- cubic Mn3Ga (Fm-3m), at 3 GPa: r2SCAN (remark: doubtful: the cell isn't fully relaxed) net spin moment 0.50 μB per atom; vs experiment: Mn3Ga (cubic D0_3, Fm-3m): saturation moment per atom = 0.133 μB (film, 300 K, on V-buffered MgO, possible atomic disorder)
- Hf3Nb3Ir2 (No. 25): LDA (remark: doubtful: it includes the strain energy of another functional's geometry) E_f -0.47 eV atom⁻¹
- SnReS4 (No. 51): PBEsol (remark: doubtful: the cells may differ in a second way, such as a distortion that only some of them made, so their differences needn't come from the stated change) calculated density 6.115 g/cm³, ⟨d_NN⟩ 2.312 Å, lattice parameter along the a axis 9.473 Å, b lattice parameter 3.104 Å, unit-cell parameter c 7.999 Å
- Fe5Ge2 (No. 72), +2% biaxial strain in (001), no Poisson relaxation: PBEsol DOS within ~0.4 eV of E_F 0.863 states/eV per atom, spin polarization around the Fermi energy -22.54 %, largest local spin magnetic moment μ_spin 2.419 μ_B, strain energy 10.47 meV/atom, average of the two in-plane principal stresses (tension taken as positive) 6.523 GPa
- NiCu2Al4 (No. 65), fixed IrCu2Al4 cell: LDA DOS within ~0.2 eV of E_F 0.199 states/eV per atom
- Ta2MoWSi2C6 (No. 8), +2.4% (001) biaxial strain: r2SCAN+D3(BJ)-ATM DOS within ~0.4 eV of E_F 0.387 states/eV per atom, strain energy 16.18 meV/atom, average of the two in-plane principal stresses (tension taken as positive) 8.565 GPa
- TaFe4Au (No. 216): r2SCAN calculated band gap 0.00 eV
- Ca8Ir (No. 225): PBEsol Hill-averaged shear modulus G_H 9.27 GPa, isotropic Young's modulus in the Voigt–Reuss–Hill (VRH) scheme 24.02 GPa, elastic stiffness coefficient c11 27.15 GPa, elastic stiffness coefficient c12 15.80 GPa, elastic stiffness coefficient c44 12.88 GPa, ν (Hill average) 0.296
- chalcopyrite silver aluminium telluride: HSEsol calculated band gap 1.97 eV; vs experiment: band gap = 2.27 eV (chalcopyrite, direct)
- TaVTi2Se8 (No. 2): SCAN+rVV10 net spin moment 0.17 μB per atom
- As2SeOBr2 (No. 6): r2SCAN+D3(BJ) volume 24.5 Å³ per atom
- LaYScAlO6 (R3), -1% uniaxial strain along [11-20]: r2SCAN+rVV10 (remark: doubtful) conduction-band effective mass 1.34 m_e
- zirconium(IV) molybdate (ZrMo2O8) (No. 12): r2SCAN+D3(BJ) volume 14.5 Å³ per atom; vs experiment: ZrMo2O8 (C2/c): volume = 13.00 Å³/atom (diffraction)
- BaSe2Mo2O11 (Cmc21), +2.25% biaxial strain in the (010) plane: PBEsol maximum first-shell Mo–neighbour separation r_max 2.205 Å, out-of-plane strain normal to (010) -2.708 %
- Fe3In2Si4 (No. 63): PET-OMat-S (machine-learned potential) (remark: without LO-TO splitting) highest phonon wavenumber at q = 0 (without LO–TO splitting) 422 cm-1
- FeTi2Si2 (No. 127): r2SCAN (remark: doubtful) E_f -0.66 eV atom⁻¹